Compound & Space group & Theory & Mean atomic volume [Å3/atom] & observed \\
\hline
WS3 & Pm-3m & PBE & 25.5 & - \\
cubic strontium titanium oxide & - & WC & 11.8 & volume 11.85 Å³/atom (diffraction) \\